Ga$_2$SeS, free-standing 2D crystal
functional: HSE06@PBE
remark: doubtful
CBM depth below vacuum: 3.26 eV

VTaSe4 in P-6m2, +1.6% biaxial strain in the (0001) plane
functional: DFT (r2SCAN)
net spin moment: 0.16 μ_B/atom

orthorhombic BaSrZr$_2$O$_6$ in Amm2, No. 38
functional: MACE-MPA-0 (machine-learned potential)
average volume per atom: 15.1 A^3/atom

tetragonal InGa$_3$N$_4$ in P-4m2, No. 115, (001)-plane biaxial strain: +1.2%
functional: DFT-PBEsol
E(ε) − E(0): 2.294 meV/atom
average in-plane stress (tensile positive): 2.526 GPa

tetragonal TiVO$_4$ in I-4m2, No. 119, starting from the I-4m2 structure
functional: DFT-PBE
net spin moment: 0.17 μ_B/atom

trigonal Ga$_3$ScB$_2$N$_6$ in P3m1, No. 156
functional: PET-OMAD-S (machine-learned potential)
remark: doubtful: it includes the strain energy of another functional's geometry
formation energy per atom: -0.14 eV atom⁻¹

monoclinic WMoP2As2 in Cm, monoclinic, (100)-plane biaxial strain: +1%
functional: DFT (r2SCAN)
average volume per atom: 16.2 A^3/atom

Heusler MnFe$_2$Si, under uniaxial strain of +2.4% in the [111] direction
functional: DFT-PBEsol
length of lattice vector a: 5.546 Å
density ρ: 7.585 g cm⁻³
average distance from each atom to its closest neighbor: 2.384 Å
d$_{min}$(Mn–first shell): 2.389 Å
distance from manganese to the furthest atom in its first coordination sphere: 2.439 Å
average transverse strain: -0.514 %
measured: unstrained MnFe2Si (Fm-3m): a = 5.669 Å (X-ray diffraction)